DFT results

Formula	Symmetry	System	Method	Mean atomic volume [Å3/atom]	lab value
Al₂Ba₃In₄	C2/m, No. 12	at 3 GPa	DFT-HSE06	30.0	-
CoFePt	P6₃/mmc, No. 194	at 1.5 GPa	MACE-MPA-0 (machine-learned potential)	13.0	-
nickeline (AsNi)	-	+2.25% biaxial strain in the (0001) plane	DFT-r2SCAN	14.4	unstrained AsNi (P63/mmc): volume = 14.07 Å³/atom (diffraction)
C5H3Br2N	Fmm2	-	HSE06+D3(BJ)	14.5	-
Cl₄H₂Si₂	P2₁/c, No. 14	at 6 GPa	DFT (LDA)	16.1	-
ordered MgS₀.₂₅Se₀.₅Te₀.₂₅	I-42m, No. 121	-	AM05	27.6	-
Ag₃TiZr₂	P4/mmm, No. 123	-	DFT-r2SCAN	18.7	-
C₆H₈N₈S₈	C2/m, No. 12	at 3 GPa	HSE06+D3(BJ)	11.6	-
CuNi	C2, No. 5	-	SevenNet-0 (machine-learned potential)	11.3	-
ordered Al₀.₈In₀.₂P₀.₄Sb₀.₆	Imm2, No. 44	-	vdW-DF2	28.9	-
K2LiGaF6	Fm-3m	at 2.5 GPa	PET-OMAD-S+D3(BJ) (machine-learned potential)	11.7	-
FeMn	C2/m, No. 12	-	SevenNet-0 (machine-learned potential)	10.7	-